PBEsol predicts that the (11-20) surface of Al2CS (space group R3m) (8.5 Å film) has a work function of 4.02 eV.
PBE+D3(BJ) predicts that tantalum diselenide (space group P6$_3$/mmc, #194) has a formation energy per atom of -0.81 eV/atom.
PBE predicts that the (100) facet of Nb$_2$CN (space group Imm2, #44) (6.0 Å thick film) has a surface energy per unit area of 2.65 J/m².
PBEsol predicts that the (001) facet of Sb$_3$N$_5$ (space group Cmcm, #63) (10.4 Å thick film) has a surface energy per unit area of 1.68 J/m².
PBEsol predicts that TaSi$_3$C$_4$ (space group P3m1, #156) has an atomic volume of 11.3 Å^3/atom.
MACE-MPA-0+D3(BJ) (machine-learned potential) predicts that Zn$_5$HgS$_6$ (zinc mercury sulfide) (space group Pm, #6) has a G$_H$ of 26.23 GPa, a VRH-averaged elastic modulus E of 70.38 GPa, a frequency of the highest optical mode at Γ in the computed cell of 335.1 cm^-1, a Poisson's ratio (Hill) of 0.342, a v$_L$ (polycrystal) of 4.734 km s⁻¹ and a S-wave velocity of the polycrystalline material of 2.322 km s⁻¹.
PBEsol predicts that a $\mathrm{V_{Ga}}^{0}$ center in LiCuGa$_2$S$_4$ (lithium copper gallium sulfide) (space group I$\bar{4}$2m, #121) (simulation box of 32 atoms) has a mean radial displacement of the defect's first coordination shell (positive outward) of -0.185 angstrom and a largest host-atom relaxation distance of 0.220 angstrom.
r2SCAN predicts that a neutral Sn vacancy (site 3 of 3) in SnGe (space group P3m1) (24-atom cell) (remark: doubtful) has a density of states N(E) averaged over approximately E$_F$ ± 0.4 eV of 0.299 states/eV per atom.
r2SCAN predicts that a $\mathrm{V_{In}}^{0}$ center in AlCu$_2$InO$_4$ (aluminum copper indium oxide) (space group P$\bar{3}$m1, #164) (simulation box of 32 atoms) has a total spin moment m$_s$ of the cell of 3 Bohr magnetons and a largest local spin magnetic moment μ$_{spin}$ of 0.244 Bohr magnetons.
LDA predicts that a $\mathrm{Nb_{Zr}}$ center in ordered Hf$_{0.5}$Zr$_{0.5}$ (space group P$\bar{6}$m2, #187) (-3% (0001) epitaxial strain, dopant fraction 1/18) has a density of states N(E) averaged over approximately E$_F$ ± 0.4 eV of 1.150 states/eV per atom.
LAK gives V substituting for Nb in TaNbC (space group P3m1) (25% V) a density of states N(E) averaged over approximately E$_F$ ± 0.4 eV of 0.304 states/eV per atom.
PBE gives GeSiN2O (space group Cm) a calculated largest energy gap near the Fermi level of 3.470 eV and a calculated highest occupied to lowest unoccupied eigenvalue gap of 3.470 eV.
MACE-MPA-0+D3(BJ) (machine-learned potential) gives bismuth niobate (space group P2/c, #13) (remark: without LO-TO splitting) a highest optical phonon frequency at Γ of 733 cm^-1. When BiNbO4 (Pnna) is measured, the highest zone-centre phonon is 894 cm⁻¹ (powder, Raman scattering at room temperature).
MACE-MPA-0 (machine-learned potential) gives ZrGeSi$_2$N$_4$O$_2$ (space group P1, #1) a bulk modulus of 91 GPa.
PET-MAD-S 1.6 (machine-learned potential) predicts that the (010) surface of ScInN2 (space group Pmmn) (9.2 Å film) has a surface energy per unit area of 1.11 J/m².
LDA predicts that ordered Sn$_{0.2}$Si$_{0.8}$C (space group Imm2, #44) has a hole eff. mass (directional harmonic avg.) of 0.592 m_0.
PBEsol gives beta-Zr$_2$N$_2$S a lattice parameter along the a axis of 3.593 angstrom and a lattice constant c of 12.71 angstrom. In experiments on it, a = 3.602, c = 12.817 Å (powder, diffraction).
rev-vdW-DF2 gives a 2D sheet of MoSeTe (space group P6$_3$mc, #186) (1-layer) a formation energy per atom of -0.34 eV/atom.
MACE-MPA-0 (machine-learned potential) gives the (110) facet of L10 IrV (space group P4/mmm, #123) (5.8 Å thick film) a surface energy per unit area of 2.83 J/m².
PBEsol gives In$_2$AlAs$_3$ (indium aluminum arsenide) (space group P3m1, #156) a lattice parameter along the a axis of 4.207 angstrom, a lattice constant c of 10.31 angstrom, a theoretical density of 5.060 g/cm3, an average nearest-neighbor distance of 2.541 angstrom and a shortest interatomic distance of 2.450 angstrom.
LDA gives Sn$_4$Hf$_3$GeN$_8$ (space group Pm, #6) a hole eff. mass (directional harmonic avg.) of 0.642 m_0 and an energy relative to the composition-weighted average of SnGeN$_2$ and SnHfN$_2$ in their Ima2 forms of 2.655 meV/atom.
PET-MAD-S 1.6 (machine-learned potential) gives a $\mathrm{V_{Al}}^{0}$ center (6-fold site) in Al$_3$S$_4$ (aluminum sulfide) (space group Fd$\bar{3}$m, #227) (supercell of 56 atoms, under aluminum-rich conditions) an energy of formation of -3.11 eV.
PET-OMat-S (machine-learned potential) gives a $\mathrm{V_{P}}^{0}$ center (site 1 of 2) in a sheet of AgP$_2$BiSe$_6$ (pure-element reservoirs, 30-atom supercell) an energy of formation of 2.41 eV.
HSE06@PBE predicts that Cd$_2$ZnS$_2$Se (space group Cm, #8) has a calculated bandgap energy of 2.06 eV.